Calculated properties

Experiment gives CdS (P63mc) an ionisation energy of 7.26 eV (photoemission).
Q: What does PBEsol give for a wurtzite CdS(10-10) slab (space group P6<sub>3</sub>mc, hexagonal) (3.6 Å thin film)?
A: The ionization potential (IP) is 5.73 eV.

Q: What does HSE06 give for a two-dimensional structure of SnSSe (space group P3m1, trigonal) (2-layer slab) (remark: doubtful)?
A: The ionization potential (IP) is 6.87 eV.

Measurements on GaN (P63mc) find an ionisation energy of 7.5 eV (p-type; sum of electron affinity and band gap).
Q: What does PBE give for a rock-salt GaN(001) slab (12.8 Å thin film)?
A: The ionization potential (IP) is 4.69 eV.

Q: What does PBE give for a CdSiNSb(11-20) slab (space group P3m1, trigonal) (9.8 Å thin film)?
A: The ionization potential (IP) is 4.72 eV.